Calculated properties

Compound; Space group; Case; observed; Functional; Remark; Result
Ni₃AuIn₂; #107; -; -; GGA-PBE; -; average DOS within approximately ±0.2 eV of the Fermi level 0.664 states/eV per atom
Ti2AuCu; P4mm; -; -; PW91; doubtful: it includes the strain energy of another functional's geometry; formation enthalpy -0.29 eV per atom
Ag4WO4; I4/mmm; (001) surface, 9.7 Å film; -; PET-OMat-S+D3(BJ) (machine-learned potential); -; surface energy γ 0.61 J/m^2
M'-yttrium tantalate; -; -; formation enthalpy = -2067 kJ/mol (M' monoclinic, powder, 298 K, oxide melt solution calorimetry with literature oxide enthalpies); GGA-PBE; -; formation enthalpy -3.26 eV per atom
ScTaO4; P-1; (010) surface, 5.1 Å film; -; revTPSS; doubtful: it includes the strain energy of another functional's geometry; surface energy γ 1.91 J/m^2
InAl₄Sb₅; #160; (112̄0)-oriented surface, d_slab = 8.9 Å; -; r2SCAN meta-GGA; -; electron affinity 4.02 eV
Ga5AlAs6; P3m1; Pb substituting for Ga (site 5 of 5), 1 in 15; -; r2SCAN meta-GGA; doubtful; theoretical largest eigenvalue gap in the neighborhood of the Fermi level 0.464 eV
BaSr₃Hg₂Bi₄; #8; -; -; GGA-PBE; doubtful: it includes the strain energy of another functional's geometry; energy relative to the composition-weighted average of Ba₂HgBi₂ and Sr₂HgBi₂ in their Ibam forms 6.141 meV per atom
Sn2S3Se; Imm2; Sb substituting for Sn (next to 4 S and 2 Se), 1 in 8; -; GGA-PBE; -; theoretical ε(lowest unoccupied) − ε(highest occupied) 0.000 eV
Sc₂Ni₂SnTe; #160; neutral Sn-on-Te antisite, 24 atoms/cell; -; GGA-PBEsol; -; theoretical ε(lowest unoccupied) − ε(highest occupied) 0.000 eV
zinc blende cadmium telluride; #216; (110)-oriented surface, d_slab = 6.8 Å; -; Stillinger-Weber (force field); -; surface energy γ 0.55 J/m^2
Ga₂ScN₃; #8; -; -; GGA-PBE; -; formation enthalpy -0.79 eV per atom